Calculated properties

r2SCAN meta-GGA predicts that KTlI2 (R3m) has a mean high-frequency relative permittivity of 3.664, a zero-frequency electronic refractive index (directional average) of 1.914 and an optical birefringence (extraordinary minus ordinary) of -0.006. r2SCAN meta-GGA predicts that In3Al2P4As (R3m) has an average volume per atom of 24 Å^3/atom. r2SCAN meta-GGA predicts that GaAlPSb (P-4m2) (at 6 GPa) has a computed minimum direct band gap of 0.698 eV. r2SCAN meta-GGA predicts that hexagonal BaBr2 (+1.5% [1-100] uniaxial strain) has a computed bandgap energy of 4.3 eV. HSE06 hybrid DFT gives PbSiO4 (P2/c) a computed bandgap energy of 2.3 eV. r2SCAN meta-GGA gives SrCu2Al (P63/mmc, #194) an average volume per atom of 21 Å^3/atom. r²SCAN+D3(BJ) predicts that Ba3SrTaNbO9 (P3m1, #156) has a computed bandgap energy of 3.7 eV. r2SCAN meta-GGA gives B5N2P2As (I-4m2, #119) (pressure: 7.5 GPa) an average volume per atom of 9 Å^3/atom. DFT (PBEsol) predicts that Fe2Co3Ge (P-3m1) (-2% uniaxial strain along [0001]) has an average volume per atom of 11 Å^3/atom. HISS gives TiTa3C2 (P3m1) (remark: doubtful: the cell is unstable against strain in DFT) a compression modulus of 266 GPa. DFT (PBEsol) gives CuCrO2 (Cmcm, #63) (pressure: 4.5 GPa) a lattice parameter a of 2.923 Å, a b lattice parameter of 4.820 Å, a lattice parameter c of 11.51 Å, a density ρ of 6.042 g/cm3, a mean distance to the closest neighbouring atom of 1.858 Å and a distance from oxygen to the closest atom in its first coordination shell of 1.826 Å. DFT (PBEsol) predicts that LaAg2Al2 (I4/mmm, #139) has an average volume per atom of 21 Å^3/atom. WC predicts that rutile WO2 (P42/mnm, #136) has a density of states N(E) averaged over approximately E_F ± 0.2 eV of 0.249 states/eV per atom. MACE-MPA-0 (machine-learned potential) gives HfGeO4 (Pmn21, #31) (remark: without LO-TO splitting) a highest Γ-point phonon frequency of 801 cm-1. HLE16 predicts that SrGeO3 (Pm-3m, #221) (pressure: 10 GPa) has a computed bandgap energy of 1.0 eV. Measurements on SrGeO3 (cubic perovskite, Pm-3m) at ambient pressure find a band gap of 2.8 eV. DFT (PBEsol) predicts that LaTaO4 (C2/c, #15) has an average volume per atom of 14 Å^3/atom. Experiment gives LaTaO4 (Cmc21) a volume of 13.63 Å³/atom (diffraction).